RbGeO [No. 139] by WC -> density of states within about 0.2 eV of the Fermi level 0.187 states/eV per atom
C7H5NO5 [No. 2] by HSE06+D3 -> volume 10 Å³ per atom; vs experimental value: volume 9.91 Å³/atom (120 K, diffraction)
RhNiAgIn3 [No. 38] by SevenNet-0 (machine-learned potential) -> volume 18 Å³ per atom
Li7Mg5Ni4Ag2 [No. 8], (001)-plane biaxial strain: +1% by DFT-PBEsol -> density of states within about 0.4 eV of the Fermi level 0.419 states/eV per atom, energy relative to the unstrained cell 1.000 meV/atom, mean in-plane stress, positive in tension 1.065 GPa